First-principles data

A C interstitial in TlTb5Te4 (I4/m) was studied in r2SCAN+rVV10 (remark: 4f moments left out), where its C–host binding energy for a single guest atom equals -1.69 eV, its ΔV on adding one C atom equals 13.7 Å3 and its net cell magnetic moment change ΔM for one added C atom equals 0.00 Bohr magnetons.

Experimentally, ErAgSe2 (P212121) has a volume of 24.79 Å³/atom (diffraction). Within r2SCAN+rVV10, ErAgSe2 (P212121) is found to have an atomic volume of 23.9 Å³/atom.

Cu2MgO4 (I41/amd) was studied in r2SCAN+U+rVV10, where its calculated electronic band gap equals 0.96 eV.

Within r2SCAN+rVV10, the (100) surface of In2Te2Se (Cc) (remark: may be polar) is found to have a surface energy σ of 0.50 J m-2.

Within DFT (PBEsol), ZrMnGe (P-62m) is found to have a calculated electronic band gap of 0.00 eV.

Within the study of adsorption in HSE06+D4 (starting from r2SCAN's structures), the (100) surface of Cu2HgGeSe2S2 (C2) is found to have a CO adsorption energy (HSE06+D4) of -0.54 eV.

In the lab, LaAs (Fm-3m) shows a bulk modulus of 92 GPa. rock-salt LaAs (Fm-3m) was studied in r2SCAN+rVV10, where its bulk modulus equals 72 GPa.

Within r2SCAN meta-GGA, an isolated Nb solute atom in Co8Ir (I4/mmm) is found to have a solution enthalpy ΔH_sol of niobium of 0.10 eV, an enthalpy of solution of Nb at saturation of 2.81 eV and a V(cell with one Nb solute) − V(pristine cell) of 6.0 Å3.

HoRhSn (P-62m) was studied in r2SCAN meta-GGA, where its rigidity modulus equals 47 GPa and its Young's modulus E equals 125 GPa.

Within PET-MAD, on structures that it relaxed and DFT didn't, the (100) surface of Ti3GaN (Pm-3m) (remark: on the TiGa side of (100), with the saddle 0.35 eV below the gas) is found to have a dissociative adsorption barrier of gas-phase H2O (MLIP, on MLIP-relaxed structures) of 0.00 eV.

Cs2InCl5 (Pnma) was studied in HSE06 hybrid DFT, where its calculated minimum direct band gap equals 4.29 eV and its calculated band gap with SOC equals 4.28 eV.

Within r2SCAN meta-GGA, Sc6Ni2Pd (Immm) is found to have an elongation of the equilibrium morphology of 1.01, a flatness of the Wulff construction of 1.035, a Wulff area ratio A_{hkl}/A_total for the dominant form of 25 %, a Wulff-averaged surface energy of 1.38 J m-2, a formation energy of a 5 nm nanoparticle of -0.218 eV atom⁻¹ and a sphericity of the Wulff shape of 0.96.

Within r2SCAN+rVV10, Li3OCl (Pm-3m) is found to have a ΔE_f of -2.03 eV atom⁻¹.

Within r2SCAN+U, Ti6Nb17MoO36 (P1) (remark: the magnetic order is undecided) is found to have a maximum magnetic moment on an individual atom of 0.80 Bohr magnetons, a J_s of 0.01 T and an energy advantage of parallel spin alignment over the best alternative arrangement of 0.0 meV per magnetic atom.

Within r2SCAN+U+rVV10, NiNb2O6 (C2/c) (remark: the magnetic order is undecided) is found to have a net magnetization of 0.22 μB per atom.

Pb3Fe2Te2O12 (Cc) was studied in r2SCAN+U, where its rigidity modulus equals 50 GPa and its Young's modulus E equals 123 GPa.